Calculated properties

monoclinic AgP₂ (P2₁/c, No. 14) was studied in HSE06+D3(BJ), where its calculated smallest direct gap equals 1.359 eV.
Within PBE+rVV10L, trigonal WNbSe₄ (P3̄m1, No. 164) is found to have a density of states within about 0.4 eV of the Fermi level of 0.385 states/eV per atom.
As measured, ZrCs2F6 (P-3m1) has a volume of 19.81 Å³/atom (diffraction). Within PW91, trigonal ZrCs₂F₆ (P3̄m1, No. 164) is found to have a volume of 19.6 Å³ per atom.
As measured, ZnMgO2 (alloy, P63mc) has a band gap of 4.5 eV (film). Within PBE0@PBE, the (001) tetragonal ZnMgO₂ surface (I4₁/amd, No. 141) (4.3 Å film) is found to have a calculated band gap of 3.68 eV.
A (001) film of Te (about 10 Å thick) was studied in PBE+SOC, where its work function equals 4.41 eV.
Within MS2, a neutral Cd interstitial in cubic ZnCd₃Te₄ (P4̄3m, No. 215) (32-atom cell, from the pure elements) (remark: doubtful: it includes the strain energy of another functional's geometry) is found to have a formation energy of 1.63 eV.
A sheet of InGa3Se4 (P21/m) (1 layer) was studied in PET-OMAD-S+D3(BJ) (machine-learned potential), where its cleavage energy equals 0.48 J/m².
Within HSE06, Pb substituting for Sc in a sheet of ScSbTe3 (1 in 4) (remark: doubtful) is found to have a net spin moment of the cell of 0.000 μB and a largest spin moment on one atom of 0.000 μB.